{"compound": "BaMgAsBr", "space_group": "P4/nmm", "method": "PET-OMAD-S (machine-learned potential)", "average volume per atom [Å³/atom]": 28.5}
{"compound": "InGa2AlSb2As2", "space_group": "Cm", "method": "r2SCAN", "average volume per atom [Å³/atom]": 27.2}
{"compound": "Zr2Si2TeSe", "space_group": "P4mm", "system": "+1% equibiaxial strain in (110)", "method": "mBEEF", "remark": "doubtful: it relaxed to a cell whose proportions differ from the given one's by over 8%", "average volume per atom [Å³/atom]": 23.2}
{"compound": "Sb3AlPAs3", "space_group": "R3m", "method": "LDA", "average volume per atom [Å³/atom]": 28.2}
{"compound": "ordered HgS0.375Se0.625", "space_group": "R3m", "method": "PET-OMat-S+D3(BJ) (machine-learned potential)", "average volume per atom [Å³/atom]": 28.1}
{"compound": "Ca2In3Sn", "space_group": "Cm", "method": "PET-OMAD-S (machine-learned potential)", "average volume per atom [Å³/atom]": 26.7}
{"compound": "LuRhH6", "space_group": "R-3m", "method": "PBEsol", "average volume per atom [Å³/atom]": 7.6}
{"compound": "ZnTa2O6", "space_group": "Imm2", "method": "LDA", "average volume per atom [Å³/atom]": 11.7, "experiment": "ZnTa2O6 (Pbcn): volume = 11.32 Å³/atom (diffraction)"}
{"compound": "Hg4Zn2S3Se3", "space_group": "P3m1", "method": "PBEsol", "average volume per atom [Å³/atom]": 24.9}
{"compound": "Nb4VZn", "space_group": "Amm2", "method": "r2SCAN", "average volume per atom [Å³/atom]": 16.6}
{"compound": "TiTaNb2", "space_group": "Pmmm", "method": "SevenNet-l3i5 (machine-learned potential)", "average volume per atom [Å³/atom]": 18.0}
{"compound": "Cu2GaZn3", "space_group": "P-4m2", "method": "PBEsol", "average volume per atom [Å³/atom]": 15.2}